DFT results

crystal & symmetry & method & result & experiment \\
\hline
ReW2Ba2CsO12 & C2/c & DFT-HSE06 & calculated least direct gap 4.78 eV & - \\
Ba3Cu2ScInO5Te2 & Cmcm & DFT-HSE06 & calculated least direct gap 2.04 eV; calculated band gap with spin-orbit coupling 1.80 eV; density 6.49 g/cm³; energy above competing phases -9 meV/atom & - \\
NbTaK2O6 & P4mm & DFT-HSE06 & calculated least direct gap 3.27 eV; calculated band gap with spin-orbit coupling 3.23 eV; density 5.81 g/cm³; energy above competing phases 3 meV/atom & KTa0.5Nb0.5O3 (alloy): band gap = 3.6 eV \\
K2Zn2PdO4 & Pbam & DFT-HSE06 & calculated least direct gap 3.03 eV & - \\
SnRa3Si3Se & Cc & DFT-HSE06 & calculated least direct gap 1.26 eV; calculated band gap with spin-orbit coupling 1.26 eV & - \\
Al4GeO8 & C2/m & DFT-HSE06 & calculated least direct gap 6.01 eV & - \\
3R-CuLaO2 & - & DFT-HSE06 & calculated least direct gap 3.94 eV; calculated band gap with spin-orbit coupling 3.85 eV & - \\
Ge2SeS & P-6 & DFT-HSE06 & calculated least direct gap 1.59 eV; calculated band gap with spin-orbit coupling 1.40 eV; density 3.33 g/cm³; energy above competing phases 61 meV/atom & Ge2SeS (alloy, Pnma): smallest direct gap = 1.38 eV (polarised absorption and photoreflectance), band gap = 1.38 eV (polarised absorption and photoreflectance) \\
cadmium germanium nitride (CdGeN2) & Pna21 & DFT-HSE06 & calculated least direct gap 2.30 eV; calculated band gap with spin-orbit coupling 2.30 eV; density 6.77 g/cm³; energy above competing phases 59 meV/atom & - \\
LuCs3H6 & C2/m & DFT-HSE06 & calculated least direct gap 3.80 eV; calculated band gap with spin-orbit coupling 3.73 eV; density 3.89 g/cm³; energy above competing phases 49 meV/atom & - \\
carbon dioxide (CO2) & P42/mnm & r2SCAN+rVV10 & calculated least direct gap 7.70 eV & - \\
strontium orthoarsenate (Sr3(AsO4)2) & R-3m & DFT-HSE06 & calculated least direct gap 6.27 eV & - \\
Pb2MgSe3 & Pnma & DFT-HSE06 & calculated least direct gap 2.18 eV; calculated band gap with spin-orbit coupling 1.74 eV & - \\
BeBaHF3 & Pnma & DFT-HSE06 & calculated least direct gap 7.44 eV & - \\
lithium orthovanadate (Li3VO4) & I-42m & DFT-HSE06 & calculated least direct gap 5.81 eV & Li3VO4 (Pmn21): optical gap = 3.87 eV (single crystal, UV-visible transmission edge) \\
Cu2BaTeSe & Pnma & HSE06+D3 & calculated least direct gap 1.33 eV; calculated band gap with spin-orbit coupling 1.22 eV; density 6.98 g/cm³; energy above competing phases -12 meV/atom & - \\
Al2NaKTe2S2 & C2/c & DFT-HSE06 & calculated least direct gap 3.45 eV; calculated band gap with spin-orbit coupling 3.23 eV & - \\
CaBaSiO4 & P212121 & DFT-HSE06 & calculated least direct gap 6.77 eV & - \\
Cs2CaSiO4 & Pca21 & DFT-HSE06 & calculated least direct gap 5.44 eV & - \\
Al3GaO6 & Pc & DFT-HSE06 & calculated least direct gap 6.84 eV & Al3GaO6 (alloy, R-3c): band gap = 7.88 eV (film, XPS energy-loss onset) \\
In4AsP3 & I-42m & DFT-HSE06 & calculated least direct gap 1.16 eV; calculated band gap with spin-orbit coupling 1.10 eV & - \\
spinel Sc2ZnO4 & - & DFT-HSE06 & calculated least direct gap 4.89 eV; density 4.37 g/cm³; energy above competing phases 35 meV/atom & - \\
Ca3Ga2P4 & Pnnm & DFT-HSE06 & calculated least direct gap 1.32 eV; calculated band gap with spin-orbit coupling 1.31 eV & - \\
YRbTe2 & R-3m & DFT-HSE06 & calculated least direct gap 2.97 eV; calculated band gap with spin-orbit coupling 1.70 eV & - \\